Formula	Space group	Functional	Remark	Result	lab value
zirconium tin carbide MAX phase	-	HSE06	-	a 3.350 Å; c 14.702 Å	a = 3.358, c = 14.57 Å (211 MAX phase)
cubic strontium dichloride	-	B3LYP	-	a 7.091 Å	a = 6.98 Å (C1 (fluorite or antifluorite type))
cobalt diphosphide	P2₁/c	vdW-DF2	-	a 5.734 Å; b lattice parameter 5.724 Å; c 5.784 Å; unit cell parameter beta 113.41 degrees	a = 5.55, b = 5.54, c = 5.61 Å (powder, on the paper's own axes)
calcium metavanadate	C2/m	revTPSS	it relaxed far from the starting structure	a 10.789 Å; b lattice parameter 3.648 Å; c 7.212 Å; unit cell parameter beta 100.69 degrees	a = 10.049, b = 3.671, c = 7.033 Å (powder XRD, on the paper's own axes)
hexagonal close-packed thulium	-	OFR2	-	a 3.525 Å; c 5.461 Å	a = 3.538, c = 5.555 Å
C15 LaRu₂	Fd3̄m	LDA	-	a 7.543 Å	a = 7.702 Å (experimental value quoted from Compton and Matthias)
monoclinic dicopper tin trisulfide	-	PBEsol	-	a 6.592 Å; b lattice parameter 11.413 Å; c 6.615 Å; unit cell parameter beta 109.68 degrees	a = 6.65, b = 11.53, c = 6.66 Å (powder, on the paper's own axes)
Cs₂MgSn₃Se₈	P2₁2₁2₁	vdW-DF-cx	-	a 7.889 Å; b lattice parameter 12.542 Å; c 18.500 Å	a = 7.905, b = 12.766, c = 18.474 Å (293 K, diffraction, on the paper's own axes)
zincblende cadmium monosulfide	F4̄3m	revTPSS	-	a 5.898 Å	a = 5.818 Å (β (cubic))
TbB2	P6/mmm	HSE06+D3	-	a 3.258 Å; c 3.848 Å	a = 3.28, c = 3.86 Å (hexagonal)
silver aluminum ditelluride	I4̄2d	r²SCAN+D3	-	a 6.340 Å; c 12.010 Å	a = 6.309, c = 11.85 Å (chalcopyrite, 298 K)
alpha-disodium molybdate	-	PBEsol	-	a 9.087 Å	a = 9.109 Å (298 K, time-of-flight neutron powder diffraction)
Cs₄Ge(P₂Se₆)₂	Pca2₁	PBE+D3	-	a 14.385 Å; b lattice parameter 7.497 Å; c 24.547 Å	a = 14.327, b = 7.62, c = 24.63 Å (293 K, diffraction, on the paper's own axes)
A15 Nb₃Au	-	r²SCAN+rVV10	-	a 5.203 Å	a = 5.202 Å (A15)
rocksalt barium monoselenide	-	r2SCAN	-	a 6.668 Å	a = 6.6 Å
PbCl2-type ThS2	Pnma	optB86b-vdW	-	a 7.250 Å; b lattice parameter 4.260 Å; c 8.625 Å	a = 7.267, b = 4.273, c = 8.615 Å (diffraction, on the paper's own axes)
K₂ZnSn₂Se₆	P4/ncc	optB88-vdW	-	a 8.194 Å; c 19.803 Å	a = 8.151, c = 19.57 Å (293 K, diffraction)
orthorhombic dicobalt silicide	-	HSE06	-	a 5.059 Å; b lattice parameter 3.692 Å; c 7.122 Å	a = 4.918, b = 3.738, c = 7.109 Å (diffraction, on the paper's own axes)
chalcopyrite cadmium silicon diarsenide	-	HSEsol	-	a 5.854 Å; c 10.895 Å	a = 5.884, c = 10.882 Å (chalcopyrite, 298 K)
pyrochlore yttrium dititanate	-	PBE	-	a 10.158 Å	a = 10.093 Å (pyrochlore, 273 K, regression of lattice parameter data, value at 0 C)
potassium metaborate	R3̄c	LDA	-	a 12.522 Å; c 6.956 Å	a = 12.77, c = 7.35 Å
monoclinic lanthanum orthovanadate	-	RPBE	-	a 6.826 Å; b lattice parameter 7.413 Å; c 8.585 Å; unit cell parameter beta 125.30 degrees	b = 7.281, c = 6.722 Å (monoclinic (monazite type), powder, P21/n setting, XRD reference data, on the paper's own axes)
B2 ScRu	-	PBE+D3	-	a 3.170 Å	a = 3.203 Å (experimental lattice constant quoted from earlier work)
nickelous oxide	Fm3̄m	LAK	-	a 4.224 Å	a = 4.18 Å
zincblende mercury(II) telluride	-	OFR2	-	a 6.516 Å	a = 6.444 Å (coloradoite)
Zn₂MoO₄(SeO₃)	P2₁	PBE+U	-	a 5.188 Å; b lattice parameter 8.765 Å; c 7.403 Å; unit cell parameter beta 98.40 degrees	-
D023 zirconium trialuminide	I4/mmm	HSEsol	-	a 3.980 Å; c 17.122 Å	a = 4.011, c = 17.32 Å (ZrAl3 type (DO23))
rhombohedral CsGeCl3	R3m	SCAN	-	a 7.623 Å; c 9.414 Å	-
BaHgS₂	Pmc2₁	r²SCAN-L	-	a 4.247 Å; b lattice parameter 14.461 Å; c 7.385 Å	a = 4.217, b = 14.409, c = 7.335 Å (296 K, diffraction, on the paper's own axes)
rhombohedral germanium(II) telluride	-	revTPSS	-	a 4.177 Å; c 10.654 Å	a = 4.17, c = 10.66 Å (rhombohedral)
La-4310	Cmce	vdW-DF2	-	a 5.491 Å; b lattice parameter 29.404 Å; c 5.622 Å	a = 5.413, b = 27.96, c = 5.462 Å (diffraction, on the paper's own axes)
γ-tungstia	-	r2SCAN	-	a 7.341 Å; b lattice parameter 7.554 Å; c 10.603 Å; unit cell parameter beta 133.12 degrees	a = 7.297, b = 7.528, c = 7.68 Å (monoclinic, powder, P21/n setting, XRD Rietveld refinement, on the paper's own axes)